AsBr5Cs2 in I4mm was studied in PET-OMat-S (machine-learned potential), where its Hill-averaged shear modulus GH equals 4.10 GPa, its Young's modulus E in the Hill approximation equals 10.39 GPa, its elastic stiffness constant C11 equals 12.30 GPa, its elastic stiffness constant C12 equals 4.30 GPa, its elastic stiffness constant C13 equals 5.28 GPa and its elastic stiffness constant C33 equals 13.02 GPa.
Ir3Na3S5Se in Cm was studied in HSE06, where its calculated band gap equals 2.08 eV.
AgH6Rb2Rh in P-3m1 (-4.5% biaxial strain in the (0001) plane, other dimensions held) was studied in HSE06, where its calculated smallest valence-to-conduction band gap at the same k-point equals 3.435 eV.
Within r2SCAN, Y6C3Se2S in C2/m (at 4.5 GPa) is found to have a cell volume per atom of 19.1 Å³/atom.
Within HSE06, Co3Si in P6_3/mmc (-1.2% uniaxial strain along [0001]) is found to have an electronic density of states near the Fermi level (within about 0.2 eV) of 0.475 states/eV per atom, a strain energy per atom of 2.303 meV atom⁻¹ and a stress along the uniaxial loading direction (positive for tension) of -5.955 GPa.
CGe in R-3m (+3% biaxial strain in the (10-10) plane, other dimensions held) was studied in GFN1-xTB (tight binding), where its strain energy per atom equals 24.98 meV atom⁻¹ and its average of the two in-plane principal stresses (tension taken as positive) equals 9.502 GPa.
Within HSE06, Ca2N3Ta in C2/c is found to have an average distance from Ta to its 5 nearest neighbors of 2.062 Å.
Within MS-PBEl, CaO6Pb2Te in C2/m is found to have a hole effective mass (harmonic mean over directions) of 1.649 m_e.
LiMgNaS2 in P3m1 was studied in ωB97X, where its calculated smallest valence-to-conduction band gap at the same k-point equals 8.862 eV.
Al8LaZn3 in P3m1 (on the lattice of Mg3LaAl8) was studied in r²SCAN-L, where its electronic density of states near the Fermi level (within about 0.4 eV) equals 0.457 states/eV per atom.
Within TASK, CaN2Zr in R-3m is found to have a calculated smallest valence-to-conduction band gap at the same k-point of 1.976 eV.
Al3B2Ga3P8 in R3m was studied in PBEsol+D3(BJ), where its calculated smallest valence-to-conduction band gap at the same k-point equals 0.719 eV.
Within HSE06, MoNV in P4/nmm (on the lattice of TaMoN) is found to have an electronic density of states near the Fermi level (within about 0.2 eV) of 0.459 states/eV per atom.
AlMoNiTi in F-43m was studied in optB88-vdW, where its cell volume per atom equals 14.2 Å³/atom.
Within PBEsol, Cd4SSe3 in Pm (+0.8% biaxial strain in the (001) plane) (remark: without LO-TO splitting) is found to have a highest phonon wavenumber at q = 0 (without LO–TO splitting) of 261 cm⁻¹.
SrMgGaAl2 in Imm2 was studied in SevenNet-l3i5 (machine-learned potential), where its Hill-averaged shear modulus GH equals 19.60 GPa, its Young's modulus E in the Hill approximation equals 51.43 GPa, its Poisson's ratio νH in the Hill approximation equals 0.312, its isotropic aggregate VP equals 4.602 km s⁻¹, its transverse elastic wave velocity in the polycrystal equals 2.407 km s⁻¹ and its Debye temperature ΘD from the average sound velocity equals 281.4 K.
ORbTl in R3m was studied in LDA (remark: without LO-TO splitting), where its highest phonon wavenumber at q = 0 (without LO–TO splitting) equals 349 cm⁻¹.
Within HSE06, CuIrMg4 in I422 (at 10 GPa) is found to have a calculated band gap of 0.00 eV.
AsHf2Ti2 in P-3m1 was studied in r2SCAN (remark: without LO-TO splitting), where its highest phonon wavenumber at q = 0 (without LO–TO splitting) equals 260 cm⁻¹.
Within r2SCAN, C4HfNbSi2 in P3m1 (-0.75% biaxial strain in the (0001) plane) is found to have an ε⊥ (normal to the (0001) plane) of 0.458 %.
Within SevenNet-0+D3(BJ) (machine-learned potential), AgIO3 in R3m is found to have a formation energy per atom of -0.38 eV per atom. As measured, AgIO3 (Pca21) has a formation enthalpy of -171 kJ/mol (at 298 K, from a thermochemical table).
Within B3PW91, Cs2ZnF4 in I4/mmm is found to have a calculated smallest valence-to-conduction band gap at the same k-point of 8.032 eV.
MgCu2GeSe3Te in Cm was studied in PBEsol (remark: without LO-TO splitting), where its highest phonon wavenumber at q = 0 (without LO–TO splitting) equals 280 cm⁻¹.
Within SevenNet-l3i5 (machine-learned potential), SrMgO2 in P4/nmm (remark: without LO-TO splitting) is found to have a highest phonon wavenumber at q = 0 (without LO–TO splitting) of 594 cm⁻¹.